SbGaO2Se (P4mm) | MS2 | formation energy from the elements -1.2 eV per atom
Pt3Pd3Ge8 (Pm), Pm ordered phase, 75% dissimilar pairs | PET-OMat-S (machine-learned potential) | bulk modulus K 112 GPa
PdPtFe2 (Pmmm) | PBEsol | magnetic moment per atom 1.6 μ_B/atom
AlHg2LiSe4 (I-4) | PBEsol | formation energy from the elements -0.6 eV per atom
Zr2TiRh3 (Immm) | PBEsol | average DOS within approximately ±0.2 eV of the Fermi level 0.499 states/eV per atom
trirutile VTa2O6 | EV93 (remark: not the ground state) | magnetic moment per atom 0.3 μ_B/atom
CaPdAgSn2 (F222), F222 order | r²SCAN | density ρ 6.878 g/cm³ | average nearest-neighbor distance 2.822 Å | length of lattice vector a 6.472 Å | lattice constant b 11.21 Å | c 19.64 Å
AgAuBa (C2/m), uniaxial [100] strain of -2.25% | PBEsol | calculated band gap E_g 0.0 eV
Cd8S3O2SeTe2 (Pmm2) | TM (remark: doubtful: it includes the strain energy of another functional's geometry) | formation energy from the elements -0.5 eV per atom
RbLiCuAs (P21/m), +1% biaxial strain in the (001) plane | r²SCAN | average electron effective mass 0.34 m₀
Zn4CuIr3 (Cmcm) | optB88-vdW (remark: doubtful: it includes the strain energy of another functional's geometry) | relative energy E_rel (reference: I4/mmm ordering) -10.74 meV atom⁻¹
GaAu2RuSc4 (R-3m) | r²SCAN | average volume per atom 18 A^3/atom
CaSrNI (P-3m1) | r²SCAN | Voigt–Reuss–Hill shear modulus 31.22 GPa | VRH Young's modulus 77.63 GPa | relative energy vs. the R-3m polymorph -0.75 meV atom⁻¹ | Poisson's ratio (Voigt–Reuss–Hill average) 0.243 | longitudinal sound velocity v_l (polycrystalline) 4.536 km s⁻¹
PtVSe2Te2 (P-6m2) | r2SCAN+rVV10 | average DOS within approximately ±0.2 eV of the Fermi level 0.606 states/eV per atom | spin polarisation near the Fermi level 39.85 % | largest on-site spin moment 1.402 μB
RhRuTiB (F-43m) | r²SCAN | bulk modulus K 265 GPa
TaW2Mo5 (P4/mmm) | PET-OMat-S (machine-learned potential) | bulk modulus K 255 GPa
CuNbO3 (R-3) | PBEsol | average volume per atom 11 A^3/atom; vs expt.: CuNbO3 (C2/m): volume 13.54 Å³/atom (diffraction)
NiCu5Co4 (P2/m), +1.6% axial strain along [100] at fixed cross-section | EV93 | magnetic moment per atom 0.7 μ_B/atom
PtAg7 (C2/m) | SevenNet-0 (machine-learned potential) | average volume per atom 18 A^3/atom
AlCo3Ti2 (P4/mmm) | PET-OMat-S (machine-learned potential) | formation energy from the elements -0.5 eV per atom
Pt3Ge (I4/mcm), under an applied pressure of 6 GPa | r²SCAN | volume change -2.472 %
NiAu5P (P4/mmm) | PET-OMat-S (machine-learned potential) | average volume per atom 17 A^3/atom
Pd2AgSn (P4/mmm) | r²SCAN (remark: doubtful: it relaxed to a cell whose proportions differ from the given one's by over 8%) | average DOS within approximately ±0.2 eV of the Fermi level 0.492 states/eV per atom | Fermi velocity averaged over the Fermi surface 5.680 10⁵ m/s | Voigt–Reuss–Hill shear modulus 25.92 GPa | VRH Young's modulus 73.13 GPa | single-crystal elastic constant C11 194.9 GPa | single-crystal elastic constant C12 76.29 GPa
AcOH (R-3m) | r²SCAN | average volume per atom 18 A^3/atom